Calculated properties

Crystal  Symmetry  System  measured  Theory  Remark  Volume per atom [A^3/atom]
B19 AuCd  Pmma  -  volume = 18.27 Å³/atom (diffraction)  BEEF-vdW  doubtful: it relaxed to a cell whose proportions differ from the given one's by over 8%  20.2
orthorhombic BaPb2SrO4  Cmmm  -  -  MACE-MPA-0 (machine-learned potential)  -  19.0
CaAl2Si2-type BaCd2As2  -  0.5 GPa  -  mBEEF  -  27.6
SnGe2Si2  Imm2  -  -  DFT (PBEsol)  -  23.7